DFT results

## niobium aluminum nitride (Nb₃AlN) in Cmcm
PET-MAD-S 1.6 (machine-learned potential) results
average volume per atom: 14.6 Å3/atom

## molybdenum iridium oxide (Mo₂IrO₆) in P3̄m1
SevenNet-l3i5 (machine-learned potential) results
remark: not the ground state; doubtful: it relaxed to a cell whose proportions differ from the given one's by over 8%
average volume per atom: 10.7 Å3/atom

## Hf3Pt2FeAl3 in P-62m
r2SCAN results
average volume per atom: 16.8 Å3/atom

## AgNi2AsO6 in R3, spins ferromagnetic
r2SCAN results
average volume per atom: 10.3 Å3/atom

## titanium tantalum silicide (Ti₂Ta₃Si₄) in P2₁/c
PET-OMat-S (machine-learned potential) results
average volume per atom: 15.8 Å3/atom

## Zr-W compound Zr₃W₂ in I4/mmm
LDA results
average volume per atom: 18.6 Å3/atom

## C₅H₉NO₃S in P1, under 3 GPa
rVV10 results
average volume per atom: 8.1 Å3/atom
lab value: C5H9NO3S (P1) at ambient pressure: volume 9.70 Å³/atom (298 K, diffraction)

## ruthenium germanide (Ru₂Ge₃) in C2/c
r2SCAN results
average volume per atom: 17.0 Å3/atom
lab value: Ru2Ge3 (Pbcn): volume 15.11 Å³/atom (diffraction)

## ordered Sc₀.₅In₀.₂₅Ga₀.₂₅N in Pm
PBEsol results
average volume per atom: 13.8 Å3/atom

## titanium gallium carbide (Ti₃GaC) in Pm3̄m, -3% biaxial strain parallel to (001)
r2SCAN results
average volume per atom: 13.6 Å3/atom

## Y-Au-Cu compound Y₂AuCu in Fm3̄m
SCAN+rVV10 results
average volume per atom: 21.5 Å3/atom

## Ag2SnSe2Te in Cmc21
PBE0-1/3 results
average volume per atom: 29.7 Å3/atom

## Mg5SSeTe3 in R3m, +2.4% uniaxial strain along [1-100]
HSE06 results
average volume per atom: 30.0 Å3/atom

## C₁₀H₁₀Cl₄N₂Pt in C2/m, under 6 GPa
rVV10 results
average volume per atom: 9.8 Å3/atom
lab value: C10H10Cl4N2Pt (C2/m) at ambient pressure: volume 11.74 Å³/atom (173 K, diffraction)

## lead mercury sulfide (Pb₄HgS₅) in I4/mmm
r2SCAN results
average volume per atom: 26.0 Å3/atom

## molybdenum osmium telluride (Mo₂OsTe₄) in P1̄
HSE06 results
average volume per atom: 25.6 Å3/atom